Calculated properties

At the rSCAN level, the (100) surface of orthorhombic TiTaCo2Si2 (titanium tantalum cobalt silicide) in Pmn21 (7.3 Å thick) (remark: doubtful: it includes the strain energy of another functional's geometry) shows a γ_surf of 3.0 J/m2. According to DFT (LDA), anatase IrO2 in I41/amd has a density of electronic states g(E) within roughly 0.2 eV on either side of the Fermi level of 0.587 states/eV per atom. At the DFT (PBEsol) level, the trigonal intermetallic Pt2Al3(10-10) surface in P-3m1 (7.3 Å thick) shows an average distance from each atom to its closest neighbor of 2.468 Å, a film thickness measured between the outermost atomic centers of 5.829 Å and a shortest interatomic contact of 2.429 Å. According to DFT (PBEsol), the monoclinic ordered Hf0.5Ti0.5NbC2(010) surface in C2/m (4.7 Å thick) has a density of electronic states g(E) within roughly 0.2 eV on either side of the Fermi level of 0.571 states/eV per atom. According to DFT (PBE), a neutral Li vacancy defect in tetragonal ordered Cs0.5Li0.5Br in P4/nmm (calculated in a cell of 32 atoms) has a mean outward NN displacement Δr around the defect of 0.177 Å and a largest atomic shift in the host crystal of 0.268 Å. According to DFT (LDA), a freestanding sheet of monoclinic TaMo3Se8 (tantalum molybdenum selenide) in Cm (1-layer slab) has a density of electronic states g(E) within roughly 0.2 eV on either side of the Fermi level of 0.419 states/eV per atom. At the DFT (PBEsol) level, monoclinic Hf3ZrTi2N6 (hafnium zirconium titanium nitride) in Pm shows a volume of 11 A^3/atom. According to r2SCAN+D3(BJ), N substituting for C (site 2 of 8) in GeSi7C8 in R3m (4.17% N) (remark: doubtful) has a total spin moment ms of the cell of 0.365 μ_B and a largest on-site spin moment of 0.020 μ_B. At the DFT (PBE) level, rhombohedral ordered HfZn0.5Hg0.5O3 in R3 (remark: doubtful: the cell and its end members may not have kept one structure) shows an enthalpy of mixing ΔH_mix from the R32 end members HfZnO3 and HfHgO3 of -11.78 meV/atom. According to DFT (PBE), the trigonal WSiC2(11-20) surface in P3m1 (6.2 Å thick) has a density of electronic states g(E) within roughly 0.2 eV on either side of the Fermi level of 0.279 states/eV per atom. At the DFT (PBE) level, the kagome FeGe(10-10) surface (14.3 Å thick) shows a net spin moment of 0.8 μ_B/atom. At the PBE+D3(BJ) level, brucite MgH2O2 in P-3m1 shows an E_f of -1.8 eV/atom. Experiment gives it a formation enthalpy of -924.3 kJ/mol (at 298 K). According to DFT (PBEsol), monoclinic ordered Mg0.25Cd0.75Se0.5Te0.375S0.125 in Cm has a volume of 29 A^3/atom. According to DFT (r2SCAN), a neutral N vacancy defect in AlN (aluminum nitride) (+2.4% biaxial strain in the (0001) plane, 48-atom supercell) has a total spin moment ms of the cell of 1 μ_B and a largest on-site spin moment of 0.028 μ_B. According to DFT (LDA), WMoIrCu5 in Amm2 (remark: doubtful: it includes the strain energy of another functional's geometry) has an E_f of 0.2 eV/atom. At the PW91 level, a neutral N vacancy defect (site 1 of 8) in monoclinic ordered Si0.5Ge2.5N4 in Pm (calculated in a cell of 28 atoms) (remark: doubtful) shows a total spin moment ms of the cell of 0.263 μ_B and a largest on-site spin moment of 0.055 μ_B. At the SevenNet-l3i5 (machine-learned potential) level, the rocksalt RbCl(001) surface (19.6 Å thick) shows a γ_surf of 0.1 J/m2. At the DFT (PBEsol) level, B2 GdAg in Pm-3m shows a lattice parameter a of 3.609 Å, a ρ_calc of 9.366 g cm⁻³, an average distance from each atom to its closest neighbor of 3.125 Å and a mean interatomic distance between gadolinium and its 8 nearest neighbouring atoms of 3.125 Å. Experiment gives it a = 3.65 Å (CsCl type, 298 K). At the DFT (r2SCAN) level, a P-on-Te substitution (site 1 of 4) in monoclinic ordered CdS0.2Te0.8 in Cm (1 out of 12) shows a lattice parameter a of 7.782 Å, a lattice constant b of 4.495 Å, a c-axis lattice parameter of 18.73 Å, a ⟨d⟩ from the doped site to its 4 NNs of 2.508 Å and a relative change in volume per atom of -2.186 %. At the DFT (PBEsol) level, a neutral As vacancy defect (site 4 of 5) in monoclinic ordered Ga0.4In0.6As in Cm (calculated in a cell of 40 atoms) (remark: doubtful) shows a total spin moment ms of the cell of 0.316 μ_B and a largest on-site spin moment of 0.017 μ_B. According to DFT (r2SCAN), the neutral H interstitial in monoclinic K6Si2O7 in P21/c (calculated in a cell of 30 atoms) has a total spin moment ms of the cell of 1 μ_B and a largest on-site spin moment of 0.075 μ_B. At the RPBE level, the B2 MgSc(110) surface (10.1 Å thick) shows a vacuum work function of 3.7 eV. According to DFT (PBE), H substituting for O in CsOs2O6 in I41/amd (1 in 24) (remark: doubtful: it includes the strain energy of another functional's geometry) has an energy of substitution of 2.2 eV. At the PBE+D3(BJ) level, a sheet of WSSe in P-3m1 (2 layers) shows a conduction band minimum below the vacuum level of 3.4 eV. At the PBE+D3(BJ) level, the neutral Cu interstitial in hexagonal ordered W0.5Mo0.5S2 in P-6m2 (calculated in a cell of 24 atoms) shows a calculated widest gap in the density of states around EF of 0.502 eV and a calculated energy separation between the highest filled and lowest empty states of 0.000 eV. In experiments on undoped W0.5Mo0.5S2 (alloy, P63/mmc), the band gap is 1.4 eV (photoluminescence at ambient conditions). According to DFT (PBEsol), the (100) surface of tetragonal Hf4N3 (hafnium nitride) in I4/mmm (4.5 Å thick) has a density of electronic states g(E) within roughly 0.2 eV on either side of the Fermi level of 0.466 states/eV per atom. According to PET-OMat-S (machine-learned potential), a Ni-on-Zn substitution in trigonal intermetallic ZnAl2 in P-3m1 (in-plane biaxial strain of -3%, (0001) orientation (pseudocubic {111}), 1-in-9 substitution) has an energy of substitution of -0.8 eV. At the DFT (PBE) level, the rhombohedral GeBi2S2Te2(10-11) surface in R-3m (10.6 Å thick) shows an IP of 4.7 eV. According to r2SCAN+D4, the (110) surface of rutile MgF2 in P42/mnm (16.4 Å film) has a calculated band gap Eg of 7.0 eV. In the lab, bulk MgF2 (P42/mnm) shows a band gap of 12.4 eV (reflectance). According to HSE03, zincblende Si0.5Ge0.5 has a calculated band gap Eg of 1.0 eV. In the lab, Si0.5Ge0.5 (alloy, amorphous) shows an optical gap of 1.43 eV (film, hydrogenated a-Si,Ge:H, about 50 at.% Ge, magnetron sputtered, Tauc plot). According to DFT (PBEsol), NiAs-type PtBi has a lattice parameter a of 4.363 Å and a c-axis lattice parameter of 5.483 Å. In the lab, it shows a = 4.315, c = 5.49 Å (NiAs type). At the GFN1-xTB (tight binding) level, trigonal TiPtS2Se2 in P-3m1 (remark: doubtful: it relaxed to a cell whose proportions differ from the given one's by over 8%) shows a density of electronic states g(E) within roughly 0.4 eV on either side of the Fermi level of 0.916 states/eV per atom.